DFT results

| Compound | Space group | expt. | Theory | Remark | Result |
|---|---|---|---|---|---|
| FeSiN2 | Cc | - | r²SCAN | - | largest site-resolved magnetic moment 3.21 μB; μ$_{0M}$ 0.00 T; energy change from FM to the most stable non-FM ordering -68 meV per magnetic atom |
| L12 LuPt3 | Pm-3m | - | r²SCAN | - | net magnetic moment μ 0.00 μB per atom |
| Ir4Ge3B | Pm | - | r²SCAN | - | volumetric mass density 14.47 g cm⁻³; energy relative to the most stable decomposition products 116 meV/atom; cohesive energy 6.00 eV/atom; electronic DOS g(E$_{F}$) 0.27 per eV per atom |
| L21 Co$_{2}$NbAl | - | ordered moment = 0.67 μB (for Co), saturation moment per atom = 0.338 μB (L2_1) | r²SCAN | - | largest site-resolved magnetic moment 1.20 μB; μ$_{0M}$ 0.45 T; unsigned degree of spin polarisation at E$_{F}$ 100 %; energy change from FM to the most stable non-FM ordering 125 meV per magnetic atom |
| cubic W (tungsten) | Im-3m | volume = 15.85 Å³/atom (diffraction) | r²SCAN | - | mean atomic volume 15.9 A^3/atom |
| cubic Mg$_{6}$TiO$_{8}$ | P4$_{3}$32 | - | HSE06 | - | mean atomic volume 9.8 A^3/atom |
| Zr5Sn4 | P63/mcm | - | LDA | - | formation energy -0.68 eV/atom |
| orthorhombic BaIr$_{3}$O$_{6}$ (001) | Cmcm | - | r²SCAN | - | adsorption energy of the undissociated H$_{2}$ molecule with the r²SCAN meta-GGA -0.16 eV |
| tetragonal AcTc$_{2}$Ge$_{2}$ | I4/mmm | - | r²SCAN | the magnetic order is undecided | net magnetic moment μ 0.44 μB per atom |
| hexagonal Ta$_{3}$GaC$_{2}$ | P6$_{3}$/mmc | - | r²SCAN | - | formation energy -0.64 eV/atom |
| monoclinic La$_{2}$YMgO$_{5}$Cl | P2$_{1}$/c | - | r²SCAN+rVV10 | - | formation energy -3.51 eV/atom |
| LiGeSeS | P1 | - | r²SCAN+D4 | - | modulus of rigidity 12 GPa; Young's modulus 31 GPa |
| rhombohedral Sr$_{6}$Cd$_{2}$As$_{2}$S$_{5}$ | R-3m | - | r²SCAN+rVV10 | - | net magnetic moment μ 0.00 μB per atom |
| B2 YPd (221) | - | - | r²SCAN | - | workfunction 3.12 eV |
| 4H-gallium antimonide | P6$_{3}$mc | GaSb (F-43m): bulk modulus = 57 GPa | r²SCAN | - | compression modulus 53 GPa |
| NiGeS | Pca21 | - | r²SCAN | - | net magnetic moment μ 0.00 μB per atom |